Simulation summary

When ellisite (Tl3AsS3) (R3m, #160) (at the lattice parameters of Tl3SbS3) is calculated with PBE0, the theoretical electronic band gap is 2.44 eV.
We ran PET-MAD-S 1.6 (machine-learned potential) on ordered In0.8Ga0.2As (I-4, #82) and found that its K0 is 56 GPa.
When PtGe2 (Fm-3m, #225) is calculated with r2SCAN meta-GGA (remark: doubtful), the N(E) within ~0.4 eV of EF is 0.348 states/eV per atom.
When ZrCo3Si2 (P6/mmm, #191) is calculated with r2SCAN meta-GGA, the lowest Γ-point phonon frequency excluding acoustic modes (imaginary reported as negative) is -29.88 cm-1.
When ZrS2 (R-3m) is calculated with r2SCAN+D3(BJ) (remark: without LO-TO splitting), the highest-frequency Γ mode without LO–TO splitting is 326 cm-1. Experimentally, ZrS2 (P-3m1) has a highest zone-centre phonon of 335 cm⁻¹ (Raman at room temperature).
We ran GLLB-SC on Cd4Mg2Se3STe2 (C2, #5) (remark: doubtful) and found that its directional harmonic mean hole mass ⟨1/mh*⟩⁻¹ is 0.362 m₀.
When RuIr2Ag (P3m1, #156) is calculated with HSE06 hybrid DFT, the ΔHf is 0.28 eV atom⁻¹.
When AgTlS (P3m1, #156) (at the lattice parameters of KTlS) is calculated with N12-SX, the theoretical minimum vertical band gap is 0.887 eV.
We ran HSE06 hybrid DFT on CaAg2Sn (P4/mmm, #123) (remark: doubtful) and found that its avg. Fermi velocity vF is 9.914 10⁵ m/s.
When LiAgPbF6 (P312, #149) is calculated with DFT (PBEsol), the electron band mass is 0.74 m₀.
When Li2ScRhO4 (P2/m) is calculated with DFT (PBEsol), the lattice parameter a is 4.995 angstrom, the b lattice parameter is 3.072 angstrom, the unit cell dimension c is 5.209 angstrom, the mass density is 4.952 g/cm³, the mean NN distance is 2.063 angstrom and the ∠(a, c) of the conventional cell is 108.8 degrees.
We ran r2SCAN meta-GGA on Fr4Au4Se3S (Imm2, #44) and found that its mean separation ⟨d⟩ between sulfur and its 2 closest neighbors is 2.320 angstrom.
We ran DFT (PBEsol) on SrSe3 (Pc, #7) and found that its transverse sound velocity vt of the polycrystalline aggregate is 1.609 km/s and its elastic Debye temperature θD is 178.3 K.
When Fr2NbSeCl5 (I4mm, #107) (uniaxial [001] strain of -3%) is calculated with DFT (PBEsol), the lowest Γ-point phonon frequency excluding acoustic modes (imaginary reported as negative) is 33.77 cm-1, the average electronic part of the relative permittivity is 3.676 and the direction-averaged n(0) is 1.917.
We ran r2SCAN+rVV10 on CdHgSb4S8 (C2/m, #12) and found that its electron band mass is 0.30 m₀.
We ran RPA@r2SCAN on wurtzite ZnSe (P6_3mc, #186) and found that its ΔHf is -0.90 eV atom⁻¹. In experiments on ZnSe (F-43m), the formation enthalpy is -163 kJ/mol (298 K).
When In2MnZnF6 (Fm-3m) (-2% biaxial strain in the (110) plane) is calculated with r2SCAN+rVV10, the maximum local spin moment is 4.379 Bohr magnetons, the strain energy Es is 3.838 meV per atom and the average in-plane normal stress (+ tensile, − compressive) is -2.236 GPa.
When Al3B2P3As2 (R3m, #160) is calculated with DFT-LDA, the ΔHf is -0.20 eV atom⁻¹.
When SnGe2SiTe8 (P-4, #81) is calculated with HSE06 hybrid DFT (remark: doubtful: it relaxed to a cell whose proportions differ from the given one's by over 8%), the theoretical minimum vertical band gap is 1.282 eV and the directional harmonic mean hole mass ⟨1/mh*⟩⁻¹ is 0.403 m₀.
When InSiS3 (P-31m, #162) (+1% isotropic strain within the (0001) plane) is calculated with rVV10, the lowest Γ-point phonon frequency excluding acoustic modes (imaginary reported as negative) is 45.46 cm-1.
We ran SevenNet-0 (machine-learned potential) on Na2TaNb5O16 (P1) and found that its ΔHf is -2.59 eV atom⁻¹.
We ran MACE-MPA-0 (machine-learned potential) on Nb3V3C2N4 (P3m1, #156) and found that its C44 is 96.66 GPa, its Poisson's ratio (Hill) is 0.376, its aggregate compressional wave velocity VP is 7.220 km/s, its transverse sound velocity vt of the polycrystalline aggregate is 3.218 km/s and its elastic Debye temperature θD is 502.6 K.
When AgAlSe2 (P3m1, #156) is calculated with DFT-LDA, the volume per atom is 20.4 Å3/atom. When AgAlSe2 (I-42d) is measured, the volume is 23.83 Å³/atom (diffraction).
We ran DFT-LDA on cubic perovskite BaNbO3 (P = 15 GPa) and found that its Poisson's ratio (Hill) is 0.311, its aggregate compressional wave velocity VP is 7.562 km/s, its transverse sound velocity vt of the polycrystalline aggregate is 3.962 km/s and its elastic Debye temperature θD is 566.4 K.
We ran HSE06 hybrid DFT on Ca5Te3SSe (Cm) and found that its theoretical minimum vertical band gap is 2.795 eV.
When K2ThPbSeS3 (Pm, #6) is calculated with DD-r2SCANH+SOC, the theoretical minimum vertical band gap is 3.345 eV.
When Ni3N (P-6m2) (on the lattice of Mn3N) is calculated with DFT (PBEsol), the net magnetic moment μ is 0.13 Bohr magnetons per atom.
We ran HSE06 hybrid DFT on ScInAl2N4 (P-4m2, #115) (P = 2.5 GPa) and found that its volume per atom is 12.4 Å3/atom.
We ran PET-MAD-S 1.6 (machine-learned potential) on Na4BrF3 (Pm-3m, #221) and found that its ΔHf is -2.48 eV atom⁻¹.
We ran SG4 on Rb3TeH (Pm-3m) and found that its ΔHf is -0.60 eV atom⁻¹.
We ran r2SCAN meta-GGA on L10 MnPd (P4/mmm, #123) and found that its lattice parameter a is 3.189 angstrom, its unit cell dimension c is 2.952 angstrom, its mass density is 8.926 g/cm³, its mean NN distance is 2.695 angstrom, its shortest Mn nearest-neighbour distance is 2.695 angstrom and its distance from manganese to the furthest atom in its first coordination sphere is 3.189 angstrom. Experimentally, it has a = 2.877, c = 3.585 Å (diffraction).
We ran DFT (PBEsol) on ordered Ge0.25Si0.75 (Pmmn, #59) and found that its lowest Γ-point phonon frequency excluding acoustic modes (imaginary reported as negative) is 93.68 cm-1.